DFT results

With MACE-MPA-0 (machine-learned potential), we obtain for BaCu₂NSi₂ in I4/mmm a bulk modulus of 81 GPa.
With PBEsol+DMFT, we obtain for Ge₂Nb₂ScY in P4mm a largest lasting moment of a d shell in the paramagnet of 0.117 μB, a largest instantaneous moment of a d shell of 1.725 μB and a mass enhancement of the quasiparticles of 1.036.
Calculations on CrF₅Rb₂ in P4/mmm ((001)-plane biaxial strain: +3%) with HSE yield a calculated band gap of 5.20 eV.
With SOGGA11, we obtain for CdHg₂MgSe₄ in I4̄2m a hole mass (harmonic mean over directions) of 0.336 m_e.
With r²SCAN, we obtain for HfMoTaW in Pmmm a volume of 17.4 Å³/atom.
With LDA, we obtain for CaO₆PtSrTi in I4̄ a formation energy of -2.73 eV/atom.
With rSCAN, we obtain for GaLa₂Zn in P4/mmm a density of states within about 0.2 eV of the Fermi level of 0.932 states/eV per atom and a mean Fermi velocity of 2.941 10⁵ m/s.
Calculations on RbMgP3O6 in R3 with r²SCAN yield a hole mass (harmonic mean over directions) of 1.726 m_e.
With GGA-PBEsol, we obtain for Ag₄S₃TeTi in Cm a static dielectric constant of 10.7.
Calculations on GeIr in P6₃/mmc with LAK yield a volume of 16.7 Å³/atom. Experiment gives GeIr (Pnma) a volume of 15.37 Å³/atom (diffraction).
With r²SCAN, we obtain for Cl₆PbRbSb in P312 (at 1.5 GPa) a volume of 32.2 Å³/atom.
With HLE17, we obtain for anatase TiO2 in I41/amd a calculated band gap of 2.17 eV. Measurements on it find a band gap of 3.21 eV (anatase, powder, UV-vis diffuse reflectance).
With optB86b-vdW, we obtain for AlC₂Nb₄Ti in P6̄m2 a density of states within about 0.2 eV of the Fermi level of 0.810 states/eV per atom.
With HSEsol, we obtain for ScRuGa in Cmcm a lowest optical phonon at the zone centre (negative if imaginary) of 130.2 cm⁻¹.
Calculations on Ca₂Pd₂Zn in Immm with SCAN+rVV10 (remark: doubtful: it includes the strain energy of another functional's geometry) yield a formation energy of -0.72 eV/atom.
With optB88-vdW, we obtain for In3Ga2P4Sb in R3m (+1.6% biaxial strain in the (0001) plane) a volume of 26.5 Å³/atom.
Calculations on In₂Ir in Fm3̄m with GGA-PBEsol yield a bulk modulus of 122 GPa.
With rVV10, we obtain for Pb3Zn2Te5 in R3m a formation energy of -0.35 eV/atom.
With TPSS, we obtain for Mg4Sb2O in I4/mmm a volume of 19.6 Å³/atom.
Calculations on AlIr₂YZr in I4̄m2 (uniaxially strained by +2.4% along [001], zero transverse strain) with GGA-PBEsol yield a density of states within about 0.2 eV of the Fermi level of 0.718 states/eV per atom, an energy relative to the unstrained cell of 8.358 meV/atom and a uniaxial stress, positive in tension of 5.489 GPa.
With PET-OMat-S+D3(BJ) (machine-learned potential), we obtain for HfSSe in P3m1 ((0001)-plane biaxial strain: -0.8%) an energy relative to the unstrained cell of 1.353 meV/atom and a mean in-plane stress, positive in tension of -1.196 GPa.
With r²SCAN, we obtain for AlInTa₂ in I4̄m2 a phonon-limited resistivity at 300 K of 31.2 μΩ cm.
Calculations on S₂Ti in P4₂/mnm with PET-OMAD-S (machine-learned potential) (remark: without LO-TO splitting) yield a highest zone-center phonon frequency of 398 cm-1.
Calculations on InAl3N4 in Pmm2 with rev-vdW-DF2 yield a volume of 11.7 Å³/atom.
With GGA-PBEsol, we obtain for Al₆CuPt in P4/mmm a density of states within about 0.2 eV of the Fermi level of 0.393 states/eV per atom.
With r²SCAN, we obtain for NZn₂ in Pnnm (constrained to the Co₂N lattice) a density of states within about 0.2 eV of the Fermi level of 0.319 states/eV per atom.
With HSE06+D3(BJ), we obtain for AsBiSeTe₂ in P2/m a mean electron effective mass of 0.09 m_e.
With r2SCAN+rVV10, we obtain for Ge₂P₂Sr in C2/m a lattice constant a of 6.712 Å, a lattice constant b of 3.880 Å, a lattice constant c of 8.677 Å, a density of 4.485 g/cm³, a mean distance to the nearest neighbour of 2.617 Å and a mean distance from Sr to its 6 nearest neighbours of 3.027 Å.
With GGA-PBEsol, we obtain for dolomite-type C₂MgO₆Sr an elastic constant C33 of 92.43 GPa, an elastic constant C44 of 30.98 GPa, a Poisson's ratio (Hill average) of 0.315, a longitudinal speed of sound in a polycrystal of 6.326 km/s, a transverse speed of sound in a polycrystal of 3.286 km/s and an elastic Debye temperature of 486.1 K.
Calculations on skippenite (Bi₂Se₂Te) in R3̄m ([11̄00], [112̄0] shear strain component = +3.6%) with PET-OMat-S+D3(BJ) (machine-learned potential) yield an energy relative to the unstrained cell of 2.593 meV/atom and a shear stress of 0.794 GPa.
Calculations on AgAlGa₂La in I4̄m2 with HSE yield a lowest optical phonon at the zone centre (negative if imaginary) of 69.75 cm⁻¹.
Calculations on Sr3AlO in Pm-3m with GGA-PBEsol yield a volume of 26.8 Å³/atom.